First-principles data

α-Na3PS4
functional: vdW-DF2
remark: without LO-TO splitting
highest-frequency Γ mode without LO–TO splitting: 499 cm-1
experimental value: highest zone-centre phonon 570 cm⁻¹ (powder, 100 K, Raman)

chalcopyrite CuGaS2 (space group I-42d)
functional: PET-OMAD, harmonic, on a structure that the potential relaxed and DFT didn't
remark: without LO-TO splitting
highest-frequency Γ mode without LO–TO splitting: 351 cm-1
experimental value: highest zone-centre phonon 372 cm⁻¹ (chalcopyrite, Raman spectroscopy)

sulvanite VCu3S4
functional: AM05
remark: without LO-TO splitting
highest-frequency Γ mode without LO–TO splitting: 453 cm-1

c-Si
functional: r²SCAN0
remark: without LO-TO splitting
highest-frequency Γ mode without LO–TO splitting: 537 cm-1
experimental value: highest zone-centre phonon 520 cm⁻¹ (Raman scattering)